Simulation summary

monoclinic TlCdSbTe3 (No. 9)
functional: r2SCAN+rVV10
shear modulus μ: 13 GPa
Young's modulus: 32 GPa

tetragonal LuFe2Si2 (No. 139), spin-paired calculation
functional: r2SCAN
shear modulus μ: 91 GPa
Young's modulus: 230 GPa

NaLaCr2O8 (I-4)
functional: r2SCAN
shear modulus μ: 30 GPa
Young's modulus: 79 GPa

monoclinic Lu2OsO5 (No. 12)
functional: r2SCAN
shear modulus μ: 71 GPa
Young's modulus: 188 GPa

CsCl-type nickel beryllide
functional: PBE
shear modulus μ: 51.5 GPa
Young's modulus: 141 GPa
experiment: Young's modulus 186 GPa

CeCoPa2O8 (P42/nnm)
functional: r2SCAN+U
shear modulus μ: 69 GPa
Young's modulus: 184 GPa

monoclinic LiAgO2 (No. 12)
functional: r2SCAN+rVV10
shear modulus μ: 39 GPa
Young's modulus: 101 GPa

orthorhombic SrCu2O4 (No. 69), spin-paired calculation
functional: r2SCAN
shear modulus μ: 34 GPa
Young's modulus: 89 GPa

rhombohedral Mg2VB6 (No. 166)
functional: r2SCAN
shear modulus μ: 168 GPa
Young's modulus: 382 GPa

hexagonal PdScO2 (No. 194)
functional: r2SCAN
shear modulus μ: 55 GPa
Young's modulus: 148 GPa

rhombohedral LiCrGe2O6 (No. 146)
functional: r2SCAN
shear modulus μ: 113 GPa
Young's modulus: 285 GPa

ω-hafnium metal
functional: r2SCAN
shear modulus μ: 69 GPa
Young's modulus: 171 GPa
experiment: Hf (P63/mmc): shear modulus 55.8 GPa (single crystal, Hill average of measured single-crystal constants); Hf (hexagonal, P63/mmc): Young's modulus 138 GPa (298 K)

YIr3B2 (P6/mmm)
functional: r2SCAN
shear modulus μ: 134 GPa
Young's modulus: 344 GPa

orthorhombic V2MnSi6 (No. 21)
functional: r2SCAN
shear modulus μ: 161.2 GPa
Young's modulus: 374 GPa

zircon-type PaGeO4
functional: r2SCAN
shear modulus μ: 60 GPa
Young's modulus: 161 GPa

hexagonal YNiZn4 (No. 187)
functional: r2SCAN
shear modulus μ: 53.6 GPa
Young's modulus: 137 GPa